titanium(III) bromide, two-dimensional structure
functional: HSE06
calculated band gap: 2.49 eV

hcp Ru in P63/mmc
functional: EAM (force field)
volume: 13.6 Å³ per atom
observed: volume 13.57 Å³/atom (diffraction)

tetragonal Co9 Ta2 Ti1 in P4/mmm, at 2.5 GPa
functional: WC
calculated band gap: 0.00 eV

MnFe2Si in Fm-3m
functional: PBE
net spin moment: 0.75 μB/atom
observed: saturation moment per atom 0.55 μB (polycrystal, 3 K, vibrating sample magnetometry)

orthorhombic Ir2 P3 Ru1 Sc3 in Amm2, -1% biaxial strain in the (010) plane
functional: PBEsol
density of states within about 0.2 eV of the Fermi energy: 0.511 states/eV per atom
energy difference ΔE with respect to the unstrained lattice: 3.721 meV/atom
⟨σ<sub>∥</sub>⟩ (tension positive): -3.939 GPa

PbGe2SiTe5 in Cm
functional: PBE0@PBE
remark: doubtful: the step to a band edge, which was taken from another method's bands, may not hold here
calculated lowest direct bandgap: 1.048 eV

CuInTe2 in I-42d
functional: vdW-DF-C09
remark: doubtful: the gap is so narrow that the bands may be crossed or inverted
calculated lowest direct bandgap: 0.059 eV
observed: band gap 0.96 eV

Janus SnSSe in P3m1, +1.6% biaxial strain in the (0001) plane
functional: PBEsol+D3(BJ)
calculated lowest direct bandgap: 0.739 eV

vanadium(IV) selenide, two-dimensional structure
functional: r2SCAN
remark: doubtful
density of states within about 0.2 eV of the Fermi energy: 0.435 states/eV per atom
spin polarization near the Fermi level: 82.12 %
maximum spin magnetic moment on a single atom: 1.257 Bohr magnetons

trigonal ordered Sc<sub>0.5</sub>Ga<sub>0.5</sub>N in P3m1
functional: SevenNet-l3i5 (machine-learned potential)
isotropic shear modulus μ (Hill approximation): 50.17 GPa
E<sub>Hill</sub>: 135.4 GPa
elastic stiffness constant C<sub>11</sub>: 243.0 GPa
elastic stiffness constant C<sub>12</sub>: 119.1 GPa
elastic stiffness constant C<sub>13</sub>: 114.1 GPa
elastic stiffness constant C<sub>33</sub>: 185.2 GPa

Mg6ZnO7 in C2/m, +1% biaxial strain in the (100) plane, other dimensions held
functional: PBEsol
hole effective mass (harmonic mean over directions): 1.342 m0
energy difference ΔE with respect to the unstrained lattice: 2.129 meV/atom
⟨σ<sub>∥</sub>⟩ (tension positive): 3.967 GPa

CuAgAl2Se4 in I-4, +1% biaxial strain in the (001) plane
functional: PBE0
calculated band gap: 2.83 eV

rhombohedral Ag1 Al4 Pt1 Ru2 in R-3m
functional: PBE
formation energy from the elements: -0.57 eV atom⁻¹

monoclinic ordered NbAs<sub>0.25</sub>P<sub>0.75</sub> in C2
functional: r2SCAN
shortest Nb–neighbor distance in the first coordination shell: 2.530 Å
maximum first-shell Nb–neighbour separation r<sub>max</sub>: 2.593 Å

monoclinic C1 K1 O2 in C2/m
functional: GLLB-SC
remark: doubtful
hole effective mass (harmonic mean over directions): 6.346 m0

tetragonal ordered Hf<sub>0.25</sub>Zr<sub>0.75</sub>O<sub>2</sub> in P-4m2, -0.8% biaxial strain in the (110) plane
functional: PBEsol
unit-cell edge length a: 3.571 Å
c lattice constant: 10.26 Å
ρ: 7.366 g/cc
mean NN distance: 2.073 Å
shortest Zr–neighbor distance in the first coordination shell: 2.074 Å
maximum first-shell Zr–neighbour separation r<sub>max</sub>: 2.075 Å

YNb3C3 in P-6m2, +3% biaxial strain in the (0001) plane
functional: PBE
volume: 16.4 Å³ per atom

hexagonal P4 S1 Ti2 in P-6m2
functional: PET-MAD-S 1.6 (machine-learned potential)
min. optical phonon freq. at Γ (imag. as negative): -309.0 cm^-1

SrTe2 in Pa-3
functional: TASK
calculated lowest direct bandgap: 2.486 eV

orthorhombic ordered PbHf<sub>0.5</sub>Ti<sub>0.5</sub>O<sub>3</sub> in Pmm2
functional: MS2
conduction-band effective mass: 0.32 m0

SnHf6Ge7 in C2/m
functional: PET-OMat-S (machine-learned potential)
remark: doubtful: it relaxed to a cell whose proportions differ from the given one's by over 8%; without LO-TO splitting
highest-frequency Γ mode without LO–TO splitting: 207 cm^-1

zinc-blende indium monoarsenide, -2% uniaxial strain along [001]
functional: PBEsol
ρ: 5.617 g/cc
mean NN distance: 2.632 Å
shortest As–neighbor distance in the first coordination shell: 2.632 Å
maximum first-shell As–neighbour separation r<sub>max</sub>: 2.632 Å
average lateral strain: 0.744 %
observed: unstrained InAs (F-43m): density 5.69 g/cm³

cubic magnesium fluorozirconate, at 5 GPa
functional: SevenNet-0+D3(BJ) (machine-learned potential)
volume: 15.5 Å³ per atom

monoclinic O6 Si2 Ti1 in C2, +1% biaxial strain in the (100) plane
functional: PBEsol
static dielectric constant κ: 5.5